Calculated properties

FeB-type HfSi, (100) slab, 3.4 Å film by PBE -> workfunction 3.2 eV
LiCoAs [P4/nmm], (001) surface, 12.1 Å film by PBEsol -> workfunction 3.0 eV
Ir, (110) slab, 12.2 Å film by PBEsol -> workfunction 5.1 eV; vs expt.: work function = 5.42 eV (single crystal, (110) face, recommended value from a review of measurements)
Hf4CN2 [I4/mmm], (100) surface, 4.5 Å film by r2SCAN -> workfunction 2.8 eV